Calculated properties

formula, space group, system, functional, remark, result, measured
(101̄0) hcp Y surface, -, film thickness 9.3 Å, r2SCAN, -, electronic density of states near the Fermi level (within about 0.2 eV) 1.736 states/eV per atom, -
Ba2SbVO6, P4/mmm, "neutral Cu interstitial, 30-atom cell, from the pure elements", PBE, doubtful, formation enthalpy 4.28 eV, -
trigonal Cu₂Al₃, P3̄m1, "neutral Al-site vacancy (V_{Al}) (6-fold site), 45-site supercell, μ_Al at the Al-rich limit", r²SCAN+D3(BJ), doubtful, formation enthalpy 0.46 eV, -
orthorhombic K₂GeAs₂, Ibam, "neutral As-site vacancy (V_{As}), 30-atom host supercell", r²SCANh, -, theoretical E_LUMO − E_HOMO 0.818 eV; M_tot per cell 1 μB; highest spin magnetic moment among all atomic sites 0.136 μB, -
(010) orthorhombic Mn₂GaB surface, Pmn2₁, film thickness 6.5 Å, PBEsol, -, magnetic moment 1.05 μB per atom, -
(100) monoclinic ordered MnSi₀.₅Ge₀.₅ surface, P2₁, film thickness 13.7 Å, PBEsol, -, magnetic moment 0.70 μB per atom, -
(010) orthorhombic CrTaO₄ surface, Cmmm, film thickness 9.8 Å, PBE, -, vacuum work function 5.43 eV, -
tetragonal PtZnO₂, P4/nmm, -, rev-vdW-DF2, -, theoretical E_gap 0.75 eV, -
tetragonal ordered KAl₀.₅In₀.₅Te₂, I4̄2m, -, PBE, -, bulk elastic modulus 17 GPa, -
(112̄0) C40 MoSi₂ surface, -, film thickness 3.8 Å, PBE, -, vacuum work function 4.46 eV, MoSi2 (I4/mmm): work function 4.73 eV
trigonal ordered Mg₀.₂₅Zn₀.₇₅O, P3m1, "neutral Li in an interstitial position (Liᵢ), pure-element reservoirs, 32-atom supercell", PBE, -, formation enthalpy 0.16 eV, -
(110) orthorhombic Ti₂N₂O surface, Cmc2₁, film thickness 10.4 Å, MACE-MPA-0 (machine-learned potential), "doubtful: the cells may differ in a second way, such as a distortion that only some of them made, so their differences needn't come from the stated change", γ_surf 0.57 J m⁻², -
ScGaGeSiO7, P1, "neutral O vacancy (site 5 of 7), 33-atom cell", mBJ, -, theoretical width of the largest electronic gap close to E_F 5.343 eV; theoretical E_LUMO − E_HOMO 5.343 eV, -
tetragonal BPS₄, I4̄, -, PBEsol, -, atomic volume 18.5 Å³ per atom, BPS4 (I222): volume 22.15 Å³/atom (diffraction)
rhombohedral ordered AlP₀.₆As₀.₄, R3m, "Sn-for-As substitution (Sn_{As}) (site 1 of 2), 1/8 substitution", PET-OMat-S+D3(BJ) (machine-learned potential), -, substitution energy 2.33 eV, -
(100) orthorhombic Ga₂AlNP₂ surface, Imm2, film thickness 5.4 Å, PBEsol, -, CBM depth below vacuum 4.86 eV, -